1. KSbF6 (R-3): DFT (r2SCAN) ΔH_f -2.8 eV atom⁻¹
2. Si3Ge2Sn (#44): HISS m_e* 0.27 m_0
3. ordered Rb0.8K0.2H (#166), biaxial ε_∥ = -2%, (0001) plane: DSH calculated E_gap 5.8 eV
4. ScZr4TaSi4 (P4/m): DFT-PBEsol calculated E_gap 0.0 eV
5. ordered Sr0.75Ba0.25S (#221): DFT (r2SCAN) m_e* 0.43 m_0
6. Sb2Ti4O11 (#12): hybrid DFT (HSE06) frequency of the highest optical mode at Γ in the computed cell 946.8 1/cm
7. ordered Ge2Te0.5Se0.5S2 (#1): PET-MAD-S 1.6 (machine-learned potential) (remark: doubtful: it relaxed to a cell whose proportions differ from the given one's by over 8%) B_0 9 GPa
8. AgInTe2 (#122): MACE-MPA-0 (machine-learned potential) V/N 35 Å^3/atom; vs measured: volume 33.02 Å³/atom (diffraction)